DFT results

According to DFT-r2SCAN, MgTaInC (space group P-6m2, no. 187) has a density of electronic states g(E) within roughly 0.2 eV on either side of the Fermi level of 0.484 states/eV per atom.
At the EAM (force field) level, Fe2PtNi (space group Cmmm) shows a compression modulus of 172 GPa.
According to MACE-MPA-0 (machine-learned potential), InAlPSb (space group Pmm2) (+1.5% shear strain between [010] and [100]) has an energy relative to the unstrained structure of 0.318 meV/atom and a shear stress τ of 0.247 GPa.
At the DFT-PBEsol level, InGa2P3 (space group P3m1, no. 156) (under uniaxial strain of -2% in the [0001] direction) shows an energy relative to the unstrained structure of 3.864 meV/atom and a stress along the uniaxial loading direction (positive for tension) of -2.850 GPa.
At the MACE-MPA-0 (machine-learned potential) level, Sn2BiNbO6 (space group P4/mmm) shows a V/N of 15.5 Å³/atom.
At the rev-vdW-DF2 level, GeBi3SbTe7 (space group P3m1, no. 156) (biaxially strained by +2.4% in the (0001) plane, cell otherwise fixed) shows an electron effective mass m* of 0.11 m_0.
According to DFT (LDA), Ca3W2O9 (space group R-3c, no. 167) has a formation energy of -2.88 eV/atom.
At the DFT-PBE level, B6Sb (space group R-3m, no. 166) shows a V/N of 10.4 Å³/atom.
According to DFT-r2SCAN, Cd4MnS5 (space group R3m) (-3% biaxial strain in the (0001) plane) has a magnetization M of 0.50 μ_B/atom.
According to DFT-PBEsol, TaNbWC3 (space group Imm2) has a V/N of 10.7 Å³/atom.
At the DFT-PBEsol level, SnGe (space group Pm, no. 6) shows a computed VBM–CBM gap of 0.00 eV.
According to DFT-r2SCAN, K2CO3 (space group P63/mmc) has a V/N of 16.2 Å³/atom. In experiments on K2CO3 (P21/c), the volume is 15.66 Å³/atom (diffraction).
At the DFT-PBEsol level, Hf2Ti3NbN6 (space group C2/m, no. 12) shows a V/N of 10.3 Å³/atom.
According to MACE-MPA-0 (machine-learned potential), In4Ga2P3As3 (space group Cm) has a lowest Γ-point phonon frequency excluding acoustic modes (imaginary reported as negative) of 48.66 cm^-1.
At the DFT-PBE level, Ga4PAs3 (space group R3m, no. 160) (under uniaxial strain of -4.5% in the [0001] direction) shows a reciprocal of the direction-averaged inverse hole effective mass of 0.192 m_0, an energy relative to the unstrained structure of 19.58 meV/atom and a stress along the uniaxial loading direction (positive for tension) of -5.955 GPa.
According to AM05, HfMoN2 (space group P-6m2, no. 187) (external pressure of 15 GPa) has a computed VBM–CBM gap of 0.00 eV.
According to revPBE+D3(BJ), Ga4TeSe3 (space group P3m1, no. 156) has a reciprocal of the direction-averaged inverse hole effective mass of 0.166 m_0.
At the DFT-PBE level, Na8VBi4 (space group Fd-3m) shows a formation energy of -0.27 eV/atom.
At the DFT-PBEsol level, BaBeSe2 (space group P3m1, no. 156) shows a V/N of 28.6 Å³/atom.
At the DFT (LDA) level, SiO2 (space group I-4, no. 82) (remark: doubtful) shows a formation energy of -3.01 eV/atom. Experiment gives SiO2 (quartz α) a formation enthalpy of -910.9 kJ/mol.
At the MACE-MPA-0 (machine-learned potential) level, Mn2Ni4TlGa (space group R-3m) shows a formation energy of -0.08 eV/atom.
At the DFT-PBE level, a sheet of YOCl (on the lattice of BiOCl) shows an E_vac − E_VBM of 7.71 eV.
At the MACE-MPA-0 (machine-learned potential) level, BiP3Se2Te4 (space group Imm2) shows a V/N of 26.3 Å³/atom.
According to DFT-PBE, SrCaAl2O6 (space group P4/mmm, no. 123) (cell parameters taken from SrCaFe2O6) has a density of electronic states g(E) within roughly 0.2 eV on either side of the Fermi level of 0.650 states/eV per atom.